Computed values

rMS-RPBEl predicts that CdSn4Se5 (I4/m) (+1.5% equibiaxial strain in (001)) (remark: doubtful: the cells may differ in a second way, such as a distortion that only some of them made, so their differences needn't come from the stated change) has a volume of 28 Å³/atom.
r2SCAN predicts that CaZrTi2O7 (C2) has a volume of 14 Å³/atom.
PET-OMat-S (machine-learned potential) gives WVSiGe3 (C2) a volume of 15 Å³/atom.
Measurements on unstrained K4CdCl6 (R-3c) find a volume of 27.64 Å³/atom (diffraction). HSE06 gives K4CdCl6 (R-3c) (+1.5% biaxial strain in the (0001) plane) a volume of 30 Å³/atom.
Experiment gives unstrained PtS2 (P-3m1) a volume of 18.26 Å³/atom (diffraction). GFN1-xTB (tight binding) gives 1T-PtS2 (+1% equibiaxial strain in (10-10)) a volume of 18 Å³/atom.
HSE06 predicts that AgZnTaO4 (I-4) has a volume of 17 Å³/atom.
r2SCAN predicts that Sr2PtZn3Ga4 (P-4m2) has a volume of 20 Å³/atom.
PBEsol gives TiW3Co8 (P3m1) a volume of 12 Å³/atom.
r2SCAN gives NbMo (Imm2) a volume of 17 Å³/atom.
As measured, FeGe (P213) has a volume of 12.89 Å³/atom (diffraction). HSEsol gives hexagonal FeGe (P6/mmm) a volume of 15 Å³/atom.
PBEsol gives PdPt5Ge3 (Amm2) a volume of 15 Å³/atom.
SevenNet-0 (machine-learned potential) predicts that TiRhCoZn (F-43m) has a volume of 13 Å³/atom.
HSE06 gives Nb4Ta3Mo2 (P-3m1) (under an applied pressure of 2 GPa) a volume of 17 Å³/atom.
PBEsol gives Ti3Se4 (C2/m) ([001] axis strained uniaxially by +1.5%) a volume of 19 Å³/atom.
PET-OMat-S+D3(BJ) (machine-learned potential) predicts that Hf3PtS2Se6 (P2/m) has a volume of 23 Å³/atom.
PBEsol predicts that Ru4NbC3N2 (R-3m) has a volume of 10 Å³/atom.